1. cubic TiN (Fm-3m, #225), in the unit cell of InN: LDA (remark: doubtful; without LO-TO splitting) top zone-centre optical mode 208 1/cm
2. Pb3Zn3SSe5 (P3m1): PET-OMAD-S (machine-learned potential) (remark: without LO-TO splitting) top zone-centre optical mode 270 1/cm
3. SnS, sheet, +1.6% uniaxial strain along a shortest lattice vector: LDA (remark: without LO-TO splitting) top zone-centre optical mode 299 1/cm
4. tetragonal CaNdV2O5 (P4/mmm, #123): PET-OMat-S (machine-learned potential) (remark: without LO-TO splitting) top zone-centre optical mode 691 1/cm
5. Ga2AlSb3 (I-4m2), -1% biaxial strain in the (001) plane: MACE-MPA-0 (machine-learned potential) (remark: without LO-TO splitting) top zone-centre optical mode 293 1/cm
6. tetragonal Sr2MgWO6 (I4/m, #87), biaxially strained by -1% in the (001) plane: r²SCAN (remark: without LO-TO splitting) top zone-centre optical mode 861 1/cm [lab value: unstrained Sr2MgWO6 (I4/m): highest zone-centre phonon = 857 cm⁻¹ (powder, Raman)]
7. monoclinic Hf2Zr2S7Se (Cm, #8): PET-MAD-S 1.6 (machine-learned potential) (remark: without LO-TO splitting) top zone-centre optical mode 322 1/cm
8. 2H-WSe2 (P63/mmc, #194): LDA+SOC (remark: without LO-TO splitting) top zone-centre optical mode 309 1/cm [lab value: highest zone-centre phonon = 310 cm⁻¹ (resonant Raman scattering)]
9. WMoS2Se2, sheet, in-plane strain: +1.6%, biaxial: Stillinger-Weber (force field) (remark: without LO-TO splitting) top zone-centre optical mode 485 1/cm
10. trigonal Sc2CO (P3m1, #156), in the unit cell of Ga2CO: PBE (remark: without LO-TO splitting) top zone-centre optical mode 722 1/cm
11. 2H-SnS2 (P-3m1), +3% biaxial strain in the (0001) plane, other dimensions held: PBE+D3(BJ) (remark: without LO-TO splitting) top zone-centre optical mode 315 1/cm [lab value: unstrained SnS2 (P-3m1): highest zone-centre phonon = 339 cm⁻¹ (single crystal, room-temperature far-infrared reflectivity)]
12. orthorhombic Zr3Zn (Pmm2, #25): PBEsol (remark: without LO-TO splitting) top zone-centre optical mode 182 1/cm
13. BN, sheet, in-plane strain: +1%, biaxial: Tersoff (force field) (remark: without LO-TO splitting) top zone-centre optical mode 1603 1/cm
14. rhombohedral InAlPAs (R3m, #160): PET-OMAD-S (machine-learned potential) (remark: without LO-TO splitting) top zone-centre optical mode 412 1/cm
15. Ni6PSn2 (P-62m): PBE (remark: without LO-TO splitting) top zone-centre optical mode 397 1/cm
16. zinc-blende SnC (F-43m): r2SCAN+rVV10 (remark: without LO-TO splitting) top zone-centre optical mode 565 1/cm
17. tetragonal Ta3Al5 (P4/mmm, #123): PET-OMAD-S (machine-learned potential) (remark: without LO-TO splitting) top zone-centre optical mode 323 1/cm
18. WC-type MoN (P-6m2): r²SCAN (remark: without LO-TO splitting) top zone-centre optical mode 502 1/cm
19. cubic Ba3CaCl8 (Pm-3m, #221): PBE (remark: without LO-TO splitting) top zone-centre optical mode 196 1/cm
20. cubic In3GaP4 (P-43m, #215): PBE (remark: without LO-TO splitting) top zone-centre optical mode 317 1/cm
21. InN (F-43m), -3% biaxial strain in the (001) plane: PBE+D3(BJ) (remark: without LO-TO splitting) top zone-centre optical mode 486 1/cm [lab value: InN (F-43m): highest zone-centre phonon = 457 cm⁻¹ (film, Raman scattering)]
22. tetragonal LiCuCl2 (P4/mmm, #123): SevenNet-l3i5 (machine-learned potential) (remark: without LO-TO splitting) top zone-centre optical mode 236 1/cm
23. 2H-Ag: SevenNet-0 (machine-learned potential) (remark: without LO-TO splitting) top zone-centre optical mode 155 1/cm
24. WMo3S8 (Cm), +1% uniaxial strain along [001]: PBE+D3(BJ) (remark: without LO-TO splitting) top zone-centre optical mode 466 1/cm
25. tetragonal BaCa2PbO (P4/mmm, #123), biaxially strained by +1% in the (100) plane: SevenNet-0 (machine-learned potential) (remark: without LO-TO splitting) top zone-centre optical mode 250 1/cm
26. trigonal GeSi2 (P-3m1, #164), +3.6% biaxial strain parallel to (0001), zero out-of-plane strain: PBEsol (remark: without LO-TO splitting) top zone-centre optical mode 468 1/cm
27. wurtzite SiC, biaxially strained by -0.75% in the (0001) plane: PET-OMat-S (machine-learned potential) (remark: without LO-TO splitting) top zone-centre optical mode 814 1/cm [lab value: unstrained SiC (3C (zinc blende), F-43m): highest zone-centre phonon = 797.5 cm⁻¹ (292 K, FTIR reflectance)]
28. cubic CaY (Pm-3m, #221), -1% [110] uniaxial strain: PBE (remark: without LO-TO splitting) top zone-centre optical mode 175 1/cm
29. orthorhombic KLaTi2O6 (Amm2, #38), biaxially strained by -0.5% in the (001) plane: PET-OMAD-S (machine-learned potential) (remark: without LO-TO splitting) top zone-centre optical mode 728 1/cm
30. rhombohedral VNbCP (R3m, #160): PET-OMAD-S (machine-learned potential) (remark: without LO-TO splitting) top zone-centre optical mode 659 1/cm
31. cubic NbWMo2 (Fm-3m, #225): PBEsol (remark: without LO-TO splitting) top zone-centre optical mode 251 1/cm
32. hexagonal LiS (P63/mmc, #194): PBEsol (remark: without LO-TO splitting) top zone-centre optical mode 454 1/cm